Simulation summary

Formula & Space group & Case & Theory & Remark & Result & lab value \\
\hline
monoclinic Pb$_2$ScTaS$_6$ & C2/m, monoclinic & uniaxial strain ∥ [100]: -0.5% & PET-OMat-S (machine-learned potential) & - & strain energy per atom 0.131 meV per atom; uniaxial stress σ (positive in tension) -0.361 GPa & - \\
monoclinic CdZnW$_2$O$_8$ & P2, monoclinic & - & GGA-PBEsol & - & theoretical electronic band gap 2.88 eV & - \\
Re2MoO9 & Cmmm & - & GGA-PBEsol & doubtful & enthalpy of formation -1.76 eV atom⁻¹ & - \\
hexagonal WMoS$_2$Se$_2$ & P$\bar{6}$m2, hexagonal & uniaxial strain ∥ [1$\bar{1}$00]: +1% & GFN1-xTB (tight binding) & doubtful: it relaxed to a cell whose proportions differ from the given one's by over 8% & strain energy per atom 0.873 meV per atom; uniaxial stress σ (positive in tension) 1.522 GPa & - \\
trigonal NaLiSO & P3m1, trigonal & P = 20 GPa & GGA-PBE & - & cell volume per atom 12.1 Å^3/atom & - \\
Zn4GeSiO8 & I-4 & -0.75% uniaxial strain along [001] & GGA-PBEsol & - & cell volume per atom 11.7 Å^3/atom & - \\
cubic V$_2$Ni & Fm$\bar{3}$m, cubic & P = 6 GPa & DFT-LDA & - & theoretical electronic band gap 0.00 eV & - \\
Zn5Se2Te3 & R3m & -2.4% biaxial strain in the (0001) plane & Stillinger-Weber (force field) & - & cell volume per atom 25.4 Å^3/atom & - \\
rhombohedral Sr$_2$Hg$_4$CdAl & R$\bar{3}$m, rhombohedral & - & GGA-PBEsol & - & density ρ 9.462 g/cm3; average nearest-neighbour interatomic distance 3.158 Å; a 5.171 Å; lattice parameter c 25.40 Å; ⟨d⟩ from the Al site to its 14 NNs 3.374 Å & - \\
CdSn$_3$O$_4$ & - & 2D sheet & r²SCAN & doubtful & conduction band minimum below the vacuum level 3.76 eV & - \\
tetragonal Hg$_5$SeTe$_4$ & I$\bar{4}$, tetragonal & - & PET-OMat-S+D3(BJ) (machine-learned potential) & - & enthalpy of formation -0.10 eV atom⁻¹ & - \\
hexagonal HfVS$_4$ & P$\bar{6}$m2, hexagonal & - & PBE+D3(BJ) & - & total magnetic moment per atom 0.13 μ_B/atom & - \\
monoclinic Ni$_4$B$_3$ & - & ε$_{biax}$ = +2% in the (100) plane & GGA-PBE & - & density of states N(E) averaged over approximately E$_F$ ± 0.4 eV 0.446 states/eV per atom; strain energy per atom 6.447 meV per atom; mean in-plane normal stress in the tension-positive convention 5.996 GPa & - \\
In2TeSe & - & sheet & PBEsol+D3(BJ) & doubtful & conduction band minimum below the vacuum level 4.14 eV & - \\
trigonal SnHf$_3$O$_8$ & P3m1, trigonal & ε$_{biax}$ = +0.5% in the (0001) plane & DFT-LDA & - & (0001) out-of-plane strain -0.694 % & - \\
orthorhombic Cd$_2$MgS$_2$Se & Imm2, orthorhombic & - & PET-MAD-S 1.6 (machine-learned potential) & - & enthalpy of formation -1.07 eV atom⁻¹ & - \\
monoclinic Li$_6$Mn$_5$O$_{12}$ & C2, monoclinic & - & PBE+U & - & enthalpy of formation -2.11 eV atom⁻¹ & - \\
tetragonal CdZnTe$_2$ & P$\bar{4}$m2, tetragonal & - & PET-OMat-S (machine-learned potential) & - & cell volume per atom 32.8 Å^3/atom & - \\
C40 chromium disilicide & - & uniaxial strain ∥ [0001]: +1% & GGA-PBEsol & without LO-TO splitting & highest-frequency Γ mode without LO–TO splitting 476 1/cm & unstrained CrSi2 (P6422): highest zone-centre phonon 456 cm⁻¹ (single crystal, 295 K, circularly polarised Raman) \\
half-Heusler MgAuSn & - & - & GGA-PBE & - & enthalpy of formation -0.46 eV atom⁻¹ & - \\
monoclinic IrNi$_3$Ge$_2$Si$_2$ & Pm, monoclinic & +4.5% (100) biaxial strain, out-of-plane dimension fixed & GGA-PBEsol & - & theoretical electronic band gap 0.00 eV & - \\
trigonal YBiAl$_2$O$_6$ & P$\bar{3}$m1, trigonal & - & MACE-MPA-0 (machine-learned potential) & - & enthalpy of formation -2.74 eV atom⁻¹ & - \\
rhombohedral Ge$_7$Si$_3$ & R3m, rhombohedral & ε$_{biax}$ = +3% in the (0001) plane & GGA-PBEsol & - & a 4.083 Å; lattice parameter c 47.98 Å; density ρ 4.262 g/cm3; average nearest-neighbour interatomic distance 2.435 Å; shortest Si–X distance (X in the first shell) 2.408 Å; longest Si–neighbour distance in the first coordination sphere 2.471 Å & - \\
rhombohedral ScZnAlO$_4$ & R3m, rhombohedral & - & MACE-MPA-0 (machine-learned potential) & - & modulus of rigidity (Hill average) 67.24 GPa; Young's modulus (Voigt–Reuss–Hill average) 178.4 GPa; elastic constant C$_{11}$ 270.1 GPa; elastic constant C$_{12}$ 125.0 GPa; elastic constant C$_{13}$ 118.9 GPa; elastic constant C$_{33}$ 276.3 GPa & - \\